* hexagonal Cr$_3$Co$_3$SiAs$_2$ in P$\bar{6}$2m, no. 189: DFT (PBE) ΔE$_f$ -0.26 eV per atom
* tetragonal K$_2$AuI$_4$ (potassium gold iodide) in P4/mmm, no. 123: r2SCAN+rVV10 ρ 4.55 g/cm3, cohesive energy 2.59 eV per atom
* monoclinic AgHgAsSe$_3$ in Cc, no. 9: r2SCAN+rVV10 net magnetization 0.00 μ_B/atom
* monoclinic CaFeO$_3$: HSE06 hybrid DFT calculated energy band gap 0.92 eV
* tetragonal intermetallic Hf$_2$Au$_2$Sn in P4$_2$/mnm, no. 136: r2SCAN meta-GGA incompressibility 141 GPa
* cubic intermetallic Cs$_2$TlBi in Fm$\bar{3}$m, no. 225: DFT (PBE) average volume per atom 48.4 A^3/atom
* Cs2UO2Br4 in P21/c: r2SCAN meta-GGA average volume per atom 34.7 A^3/atom; vs lab value: volume = 33.64 Å³/atom (diffraction)
* tetragonal MnTcF$_6$ (manganese technetium fluoride) in P4$_2$nm, no. 102: a study of an altermagnet's splitting in HSE06 (with r2SCAN's k-mesh correction) (remark: from a coarse k-mesh) average altermagnetic spin splitting (HSE06) 0.022 eV
* orthorhombic ScOBr in Pmmn, no. 59: vdW-DF3-opt2 ρ 3.88 g/cm3, energy relative to the most stable decomposition products -33 meV atom⁻¹
* Cu3MnTe4 in P-43m: r2SCAN meta-GGA (remark: the magnetic order is undecided) maximum local magnetic moment 3.78 μ_B, spontaneous magnetization 0.16 T, magnitude of the spin polarisation P at the Fermi energy 8 %, min(E$_{non}$-FM) − E$_{FM}$ 7 meV per magnetic atom
* orthorhombic BaAg$_2$GeS$_4$ in I222, no. 23: r2SCAN meta-GGA ΔE$_f$ -0.93 eV per atom
* Cs2Li5Zn2Cl11 in R3: r2SCAN meta-GGA ΔE$_f$ -1.91 eV per atom